Computed values

CoRuSi2 (P21)
functional: r2SCAN
remark: the magnetic order is undecided
largest atomic moment: 1.05 μB
magnetisation: 0.00 T
lead of parallel spins over the best other order: -0.7 meV per magnetic atom

Tb5Fe12As7 (P4/mmm)
functional: r2SCAN
remark: 4f moments left out; the magnetic order is undecided
largest atomic moment: 3.09 μB
magnetisation: 0.87 T
size of the spin polarisation at Fermi level: 36 %
lead of parallel spins over the best other order: 0.0 meV per magnetic atom

Ba7Ru2O12 (P21212)
functional: r2SCAN
largest atomic moment: 1.60 μB
magnetisation: 0.00 T
lead of parallel spins over the best other order: -5 meV per magnetic atom

Mg13Cr3S16 (Im-3)
functional: r2SCAN
largest atomic moment: 3.52 μB
magnetisation: 0.25 T
lead of parallel spins over the best other order: 45 meV per magnetic atom

KRuO3 (P63/mmc)
functional: r2SCAN
largest atomic moment: 1.26 μB
magnetisation: 0.00 T

PbNiO2 (C2/c)
functional: r²SCAN+U
largest atomic moment: 1.62 μB
magnetisation: 0.00 T
lead of parallel spins over the best other order: -5 meV per magnetic atom

Sc2NiAl (Fm-3m)
functional: r2SCAN
largest atomic moment: 0.59 μB
magnetisation: 0.00 T
size of the spin polarisation at Fermi level: 0.00 %
lead of parallel spins over the best other order: -15 meV per magnetic atom

Cs4AgNi2AuO8 (Cm)
functional: r²SCAN+U
remark: the magnetic order is undecided
largest atomic moment: 0.83 μB
magnetisation: 0.06 T
lead of parallel spins over the best other order: 0.0 meV per magnetic atom

Ba2PdO2F2 (I4/mmm)
functional: r2SCAN
remark: the magnetic order is undecided
largest atomic moment: 0.09 μB
magnetisation: 0.02 T
size of the spin polarisation at Fermi level: 43 %

Np2Cr2C3 (C2/m)
functional: r2SCAN
largest atomic moment: 2.66 μB
magnetisation: 0.00 T
size of the spin polarisation at Fermi level: 0.00 %
lead of parallel spins over the best other order: -62 meV per magnetic atom

ThMn3NiP12 (R-3)
functional: r2SCAN
remark: the magnetic order is undecided
largest atomic moment: 1.26 μB
magnetisation: 0.05 T
size of the spin polarisation at Fermi level: 92 %
lead of parallel spins over the best other order: 4 meV per magnetic atom

MnPtO4 (P21212)
functional: r²SCAN+U
largest atomic moment: 2.61 μB
magnetisation: 0.00 T
lead of parallel spins over the best other order: -3 meV per magnetic atom

BaNiO2 (P4/nmm)
functional: r²SCAN+U
largest atomic moment: 1.62 μB
magnetisation: 0.00 T
lead of parallel spins over the best other order: -16.2 meV per magnetic atom

CoPt (I41/amd)
functional: r2SCAN
largest atomic moment: 2.14 μB
magnetisation: 1.05 T
size of the spin polarisation at Fermi level: 55 %
lead of parallel spins over the best other order: 94 meV per magnetic atom
measured: CoPt (L1_0, P4/mmm): saturation magnetisation 1 T (298 K); CoPt (P4/mmm): ordered moment 1.7 μB (for Co, on a powder)

MnZrF6·5H2O (C2)
functional: r²SCAN+U+rVV10
largest atomic moment: 4.25 μB
magnetisation: 0.00 T
lead of parallel spins over the best other order: -1 meV per magnetic atom

Sr9O7 (R-3m)
functional: r²SCAN+rVV10
largest atomic moment: 0.09 μB
magnetisation: 0.00 T
size of the spin polarisation at Fermi level: 15 %
lead of parallel spins over the best other order: 4 meV per magnetic atom